Computed values

Compound	Symmetry	measured	Functional	Length of lattice vector a [Å]
Ag2MoO4	Fd-3m	a = 9.26 Å (spinel)	vdW-DF-cx	9.257
ErAu	Pm-3m	a = 3.527 Å (diffraction)	revPBE+D3	3.510
rock-salt europium sulphide	-	a = 5.968 Å (rocksalt, 298.15 K)	AM05	5.739
L21 Ni2TiIn	-	a = 6.099 Å (Cu2MnAl type)	vdW-DF2	6.271